Calculated properties

crystal  space group  system  theory  atomic volume [Å^3/atom]  measured
HfNb3N4  P-6m2  -2.25% biaxial strain in the (10-10) plane  DFT (PBEsol)  10.3  -
HfO2  P42/nmc  -1% biaxial strain in the (001) plane  PW91  11.1  unstrained HfO2 (P21/c): volume = 11.53 Å³/atom (diffraction)
zinc-blende GaSb  -  +0.8% biaxial strain in the (110) plane  PBE+D4  29.3  -
Mn2IrCoGe2  P-6m2  -1% biaxial strain in the (0001) plane  MACE-MPA-0 (machine-learned potential)  13.5  -
InGa3Al2P6  P3m1  -  DFT (PBE)  21.7  -
ordered Ta0.5Nb0.5N  P3m1  -  DFT (PBEsol)  12.8  -
ordered Cs0.5Rb0.5SnCl3  P4/mmm  -  DFT (PBEsol)  33.3  -
PtBi2  P31m  -  DFT (PBEsol)  25.5  PtBi2 (Pa-3): volume = 25.09 Å³/atom (diffraction)